First-principles data

ZrTi2PdO [I4/mcm, #140], N on the O site, 1/6 substitution / r2SCAN / average DOS within approximately ±0.4 eV of the Fermi level: 0.762 states/eV per atom
ordered Ga0.25Al0.75N [Cc, #9], neutral antisite Ga on the Al sublattice (site 3 of 3), calculated in a cell of 32 atoms / HSEsol / calculated maximum gap around the Fermi energy: 4.409 eV / calculated HOMO-LUMO energy gap ΔEHL: 4.409 eV [measured: Ga0.25Al0.75N (alloy, P63mc): band gap = 5.2 eV (film, doped, 295 K, photoluminescence)]
Mg5Rh6Cu [C2/m, #12], Au on the Rh site (next to 2 Cu, 6 Mg and 6 Rh), 1/12 substitution / vdW-DF3-opt1 (remark: doubtful: it includes the strain energy of another functional's geometry) / energy of substitution: -0.74 eV
Fe2CoGe [P4/mmm, #123], neutral Co vacancy, calculated in a cell of 32 atoms / PBEsol / mean outward relaxation of the nearest neighbours around the defect: -0.020 Å / maximum host-atom displacement Δr_max: 0.042 Å